First-principles data

| compound | space group | functional | result | experiment |
|---|---|---|---|---|
| TaFe2 | P63/mmc, no. 194 | PBE+D3 | atomic volume 13 Å^3/atom | - |
| CsGdCdSe3 | Cmcm | AM05 | a 4.285 Å; unit-cell parameter b 16.155 Å; c 11.104 Å | a = 4.278, b = 15.832, c = 11.155 Å (153 K, diffraction, on the paper's own axes) |